Computed values

## TiMnSe₄ (P2/m)
r²SCAN+rVV10 results
mean atomic volume: 21.7 A^3/atom

## zircon-type ScVO₄, +2% (001) biaxial strain
r2SCAN results
mean atomic volume: 12.1 A^3/atom
observed: unstrained ScVO4 (I41/amd): volume = 11.72 Å³/atom (diffraction)

## Ag₃PSe₄ (Pmn2₁), -0.8% (100) biaxial strain
PET-OMat-S+D3(BJ) (machine-learned potential) results
mean atomic volume: 23.4 A^3/atom

## CaO₂ (C2/c)
MACE-MPA-0 (machine-learned potential) results
mean atomic volume: 12.9 A^3/atom

## HfPtCuIn (F4̄3m)
r2SCAN results
mean atomic volume: 16.9 A^3/atom

## Cd3Be2Se4Te (R3m)
r2SCAN results
mean atomic volume: 25.2 A^3/atom

## Hf3Pt (Pm-3n)
HSE06 results
mean atomic volume: 19.6 A^3/atom

## LuCuO₂ (R3̄m), [11̄00] axis strained uniaxially by -1.6%
MACE-MPA-0 (machine-learned potential) results
mean atomic volume: 14.6 A^3/atom

## LaCoIr (Imma)
BLYP results
mean atomic volume: 18.6 A^3/atom

## Sn₃SeTe₂ (C2/c)
PBEsol results
mean atomic volume: 29.5 A^3/atom

## TaPt₆Sn (P4/mmm), -4.5% (001) biaxial strain
PBEsol results
mean atomic volume: 15.2 A^3/atom

## Si3Sb4 (P-43m)
PET-OMat-S (machine-learned potential) results
mean atomic volume: 28.6 A^3/atom

## WNi₇ (Fm3̄m)
PBEsol results
mean atomic volume: 11.0 A^3/atom

## Ag2Te (Cmcm)
PET-OMAD-S (machine-learned potential) results
mean atomic volume: 25.0 A^3/atom
observed: Ag2Te (P21/c): volume = 22.56 Å³/atom (297 K, diffraction)

## YZrN₂ (P4/mmm)
rMS-RPBEl results
mean atomic volume: 13.3 A^3/atom

## YLu₅Ru₄Ni₂ (I4/mmm), P = 4.5 GPa
SevenNet-0 (machine-learned potential) results
mean atomic volume: 17.9 A^3/atom